Calculated properties

According to r2SCAN+rVV10, PtCs2Xe [Fm-3m] has an incompressibility of 18 GPa. At the r2SCAN level, TlFeSe2O8 [P-3] shows a ρ of 4.92 g/cc, an E_compound − E_competing phases of -13 meV atom⁻¹ and an atomization energy per atom of 3.83 eV/atom. At the r2SCAN+rVV10, harmonic level, HgTl2O2 [C2/m] shows a minimum optical phonon frequency at q = 0 (r2SCAN, imaginary given as negative) of 46 cm^-1, a max. phonon frequency at q = 0 (r2SCAN, without NAC) of 578 cm^-1, a minimum r2SCAN phonon frequency at cell-doubling zone-boundary points (negative if imaginary) of 20 cm^-1, a max. imag. phonon freq. (r2SCAN, listed as negative, 0 if none) of 0 cm^-1, a r²SCAN maximum phonon frequency ω_max of 643 cm^-1 and an average phonon frequency ⟨ω⟩ calculated with r2SCAN of 187 cm^-1. At the r2SCAN level, BeLu2O4 [Cmc2_1] shows a ρ of 8.61 g/cc and an atomization energy per atom of 6.83 eV/atom. In the lab, InTlS2 (layered, C2/c) shows a smallest direct gap of 2.58 eV (10 K, absorption and reflection spectroscopy). At the HSE06 level, InTlS2 [I-4m2] shows a calculated smallest valence-to-conduction band separation at the same k-point of 2.46 eV. According to r2SCAN, Sr3Fe2O8 [R-3m] has a ΔEf of -2.18 eV/atom. According to HSE06, K2BaAs2 [I4/mmm] has a cell volume per atom of 32.8 Å^3/atom. At the r2SCAN0 level, AlYF6 [R-3] shows a ΔEf of -4.26 eV/atom. As measured, NaOH (P21/m) has a volume of 10.98 Å³/atom (diffraction). According to r2SCAN+rVV10, NaOH [P2_13] has a cell volume per atom of 9.8 Å^3/atom. At the r2SCAN level, BaMg2F6 [P4/mmm] shows a ρ of 3.84 g/cc, an E_compound − E_competing phases of 44 meV atom⁻¹ and an atomization energy per atom of 5.11 eV/atom. At the r2SCAN+rVV10 level, Sc2ZrAs2Se2 [P63/mmc] shows a cell volume per atom of 24.1 Å^3/atom. In the lab, BaCO3 (witherite, Pnma) shows a formation enthalpy of -291.3 kcal/mol (single crystal, 298 K). According to r2SCAN, BaCO3 [R3m] (no spin) has a ΔEf of -2.43 eV/atom.